Computed values

## tetragonal ordered Sn0.125Ge0.875 (space group P-4m2)
hybrid DFT (HSE06) results
calculated largest energy gap near the Fermi level: 0.339 eV
calculated HOMO-LUMO energy gap ΔE_HL: 0.339 eV
experimental value: Sn0.125Ge0.875 (alloy, Fd-3m): band gap 0.49 eV (film, 4 K, photoluminescence peak)

## monoclinic ZrSi2O6 (space group C2/c)
DFT-PBEsol results
calculated largest energy gap near the Fermi level: 5.029 eV
calculated HOMO-LUMO energy gap ΔE_HL: 5.029 eV

## orthorhombic magnesium tetraboride (space group Pnma)
hybrid DFT (HSE06) results
calculated largest energy gap near the Fermi level: 0.705 eV
calculated HOMO-LUMO energy gap ΔE_HL: 0.705 eV

## rhombohedral Sc2CoSnO6 (space group R3), point defect N_O (site 1 of 2), 1 in every 24 substituted
DFT-PBEsol results
remark: doubtful: two programs disagree under PBEsol
calculated largest energy gap near the Fermi level: 0.745 eV